Simulation summary

crystal & symmetry & functional & remark & linear thermal expansivity along c at 300 K [ppm/°C] & expt. \\
\hline
cristobalite-type BPO$_4$ & I-4 & DFT (PBEsol) & doubtful & -2.408 & linear thermal expansion coefficient 2.1 10⁻⁶/K (powder, along c, 298 to 1173 K, high-temperature X-ray diffraction) \\
tetragonal cesium mercury oxide Cs$_2$HgO$_2$ & I4/mmm & DFT (PBEsol) & doubtful & 1.366 & - \\